DFT results

InNi4Ge3 in Im-3m; r²SCAN+rVV10; V/N: 13.1 A^3/atom
Pt2B in Fm-3m; MS-B86bl; ΔEf: -0.26 eV/atom
CMo2 in P-3m1, -1.5% biaxial strain in the (10-10) plane; mBEEF; V/N: 12.1 A^3/atom
CuNiRhZr in Pmmm, +3% uniaxial deformation along [001]; r²SCAN; maximum distance from Rh to its first-shell neighbors: 2.821 angstrom; mean strain normal to the load axis: -0.860 %
NaKO in Cmce; MACE-MPA-0 (machine-learned potential) (remark: without LO-TO splitting); highest-frequency Γ mode without LO–TO splitting: 361 cm⁻¹
Na2LiAs in P63/mmc; r²SCAN; harmonic average of the effective mass of holes over crystal directions: 0.508 m0
AgSnGe in F-43m; LDA; mean density of states in a window of roughly ±0.2 eV centred on EF: 0.547 states/eV per atom
Na2HgO2 in I4/mmm, -0.5% uniaxial strain along [100]; PBEsol; c lattice constant: 13.36 angstrom; crystallographic density Dx: 6.017 g/cm3; ⟨dNN⟩: 2.128 angstrom; shortest Na–X distance (X in the first shell): 2.336 angstrom; maximum distance from Na to its first-shell neighbors: 2.427 angstrom; mean strain normal to the load axis: 0.081 %; vs lab value: unstrained Na2HgO2 (I4/mmm): a = 3.42, c = 13.32 Å (diffraction)
NiRu2W in P4/mmm, +2% uniaxial deformation along [001]; WC; mean density of states in a window of roughly ±0.2 eV centred on EF: 0.631 states/eV per atom; mean Fermi speed: 4.350 10⁵ m/s
InPtRh2 in I4/mmm; r²SCAN; V/N: 15.5 A^3/atom
Ag2PbSe2 in P-3m1; BLYP; electron effective mass: 0.14 m0
In5N2AsSb2 in Cm; HISS; calculated band gap Eg: 0.00 eV
ScNa2SbS4 in P2/m; r²SCAN; V/N: 21.5 A^3/atom
L12 SnNi3; HSE06; minimum optical phonon frequency ω_min at the Γ point (imaginary modes negative): 144.2 cm⁻¹
Ge7C in Cm, on the lattice of Si7C; r²SCAN; mean density of states in a window of roughly ±0.2 eV centred on EF: 0.092 states/eV per atom
AsSeO in I4/mmm; PBEsol (remark: without LO-TO splitting); highest-frequency Γ mode without LO–TO splitting: 397 cm⁻¹
V2Al in I4/mmm; PET-OMAD-S (machine-learned potential); ΔEf: -0.14 eV/atom
Ta2BiInO8 in P-1; HSE06; calculated band gap Eg: 4.48 eV
ZnLi2Au in F-43m; PET-OMat-S (machine-learned potential); minimum optical phonon frequency ω_min at the Γ point (imaginary modes negative): 120.6 cm⁻¹
RhBa4AsBrCl in P2/m; r²SCAN+D3(BJ); ΔEf: -1.62 eV/atom
CdHg3O4 in Pm, +1% biaxial strain in the (010) plane; r²SCAN+D3(BJ); lattice constant a: 3.510 angstrom; length of lattice vector b: 5.180 angstrom; c lattice constant: 6.909 angstrom; crystallographic density Dx: 10.47 g/cm3; ⟨dNN⟩: 2.056 angstrom; shortest O–X distance (X in the first shell): 2.019 angstrom
AlInY2N4 in P3m1; PET-OMAD-S (machine-learned potential); ΔEf: -1.05 eV/atom
CdMg3O4 in Pmm2; PBEsol; ΔEf: -2.23 eV/atom
GaNaGeO4 in I-4; PET-OMAD-S (machine-learned potential); GH: 20.75 GPa; Young's modulus (Voigt–Reuss–Hill average): 54.12 GPa; elastic tensor component C11: 85.90 GPa; elastic tensor component C12: 33.00 GPa; elastic tensor component C13: 38.54 GPa; elastic tensor component C33: 45.35 GPa
CdIn2SiAs4 in I-42m; PBEsol (remark: without LO-TO splitting); highest-frequency Γ mode without LO–TO splitting: 367 cm⁻¹
Ba3Lu4O9 in R3, -0.75% uniaxial strain along [1-100]; PBEsol; calculated band gap Eg: 3.43 eV; vs lab value: unstrained Ba3Lu4O9 (R3): band gap = 5.64 eV (powder, diffuse reflectance)
La2Ru4ZnSn3 in P-4m2; r²SCAN; ΔEf: -0.32 eV/atom
Zn4Au4Y2CaSr in C2/m; PET-MAD-S 1.6 (machine-learned potential); transverse wave speed cT in a polycrystalline solid: 1.666 km/s; ΘD (elastic): 198.3 K
Sn2NiCaGe in I4mm; PBEsol; V/N: 21.4 A^3/atom
Ga2AgY3 in P4/mmm; PBEsol; V/N: 22.3 A^3/atom
Mg2Cs2PSb in P4mm; GW (G0W0@r²SCAN); calculated band gap Eg: 2.00 eV
ZrS3 in P2_1/m, +1.5% uniaxial deformation along [010]; rVV10; strain energy Es: 1.939 meV per atom; uniaxial stress (+ tensile, − compressive): 1.920 GPa